Computed values

Formula  Symmetry  System  Functional  Remark  Result  measured
hexagonal Co3 Cu3 Ni1 Zn1  No. 187  external pressure of 4 GPa  PW91  -  density of states within about 0.2 eV of the Fermi level 0.810 states/eV per atom; spin polarisation near the Fermi level -52.83 %; largest spin moment on one atom 1.504 μB  -
In3Ga3Se2STe3  -  sheet  PBE  doubtful  electron affinity 4.25 eV  -
auricupride (Cu<sub>3</sub>Au)  -  -  revPBE  -  density of states within about 0.2 eV of the Fermi level 0.295 states/eV per atom; mean Fermi velocity 8.547 10⁵ m/s  -
rhombohedral Ag1 Al2 Cu4 Ni1  No. 160  under uniaxial strain of +1.6% in the [11-20] direction  PBE  -  density of states within about 0.2 eV of the Fermi level 0.312 states/eV per atom; energy relative to the unstrained cell 0.775 meV/atom; uniaxial stress, positive in tension 1.394 GPa  -
LiNbO3-type lithium tantalate  -  under uniaxial strain of -0.8% in the [0001] direction  HSE06@PBE  -  computed band gap 5.73 eV  unstrained LiTaO3 (R3c): band gap 4.7 eV
WHf3O8  Cmmm  -  MACE-MPA-0 (machine-learned potential)  -  shear modulus (Hill average) 73.62 GPa; Young's modulus (Hill average) 196.5 GPa; Poisson's ratio (Hill average) 0.335; longitudinal speed of sound in a polycrystal 5.669 km/s; transverse speed of sound in a polycrystal 2.825 km/s; elastic Debye temperature 404.4 K  -
tetragonal Mn1 Ni2 Sb1  No. 131  -  PET-OMat-S (machine-learned potential)  not the ground state  volume 14.4 Å³/atom  Mn1 Ni2 Sb1 (Fm-3m): volume 13.50 Å³/atom (diffraction)
TaNbNi2Al4  Cm  +1.5% biaxial strain in the (001) plane  PBEsol  -  longest distance from Ni to its first shell of neighbours 2.914 Å; strain normal to the (001) plane -2.027 %  -
tetragonal LuTaO<sub>4</sub> (lutetium tantalate)  No. 115  -  RPBE  doubtful: it includes the strain energy of another functional's geometry  formation energy -2.83 eV/atom  -
tetragonal Co2 Ni1 Si6  No. 139  under uniaxial strain of +1% in the [100] direction  PBE  -  volume 13.0 Å³/atom  -
monoclinic Al1 Co2 Li1 O4  No. 12  -  MACE-MPA-0 (machine-learned potential)  -  shear modulus (Hill average) 62.11 GPa; Young's modulus (Hill average) 164.3 GPa; Poisson's ratio (Hill average) 0.323; longitudinal speed of sound in a polycrystal 6.897 km/s; transverse speed of sound in a polycrystal 3.530 km/s; elastic Debye temperature 566.3 K  -
trigonal Au3 Cs1 Se2  No. 164  -0.75% (10-10) biaxial strain  GW (G₀W₀@PBE)  -  computed smallest direct gap 2.324 eV  -